Simulation summary

Zn2As3I (C2/c, #15), +1.5% uniaxial deformation along [010]
functional: GGA-PBE
ΔE vs. the undeformed cell: 0.928 meV per atom
longitudinal stress in uniaxial tension (+) or compression (−): 0.891 GPa

ZrSnSe4 (Cmmm, #65), external pressure of 3 GPa
functional: r²SCAN
first-shell Se bond distance (max.): 2.732 Å
volume strain εV: -4.224 %

inverse perovskite Ba3PbO (Pm-3m), -0.8% biaxial strain in the (001) plane
functional: MACE-MPA-0 (machine-learned potential)
cell volume per atom: 34 Å³/atom
lab value: unstrained Ba3PbO (Pm-3m): volume = 32.54 Å³/atom (diffraction)

ZnAl2O4 (I4/mmm)
functional: r²SCAN
density of electronic states g(E) within roughly 0.2 eV on either side of the Fermi level: 0.082 states/eV per atom

GeSc2Se2Te2, two-dimensional crystal, biaxial in-plane strain ε = -0.5%
functional: GGA-PBEsol
density of electronic states g(E) within roughly 0.2 eV on either side of the Fermi level: 0.291 states/eV per atom

Sr2ZrTiO6 (Fm-3m)
functional: GGA-PBE
calculated Eg (direct): 2.367 eV

Pb2TiSiO6 (Fm-3m, #225)
functional: GGA-PBE
reciprocal of the direction-averaged inverse hole effective mass: 0.442 m₀

PtPdSi2 (Pmn21), +1% uniaxial strain along [100]
functional: MACE-MPA-0 (machine-learned potential)
ΔE vs. the undeformed cell: 0.438 meV per atom
longitudinal stress in uniaxial tension (+) or compression (−): 0.948 GPa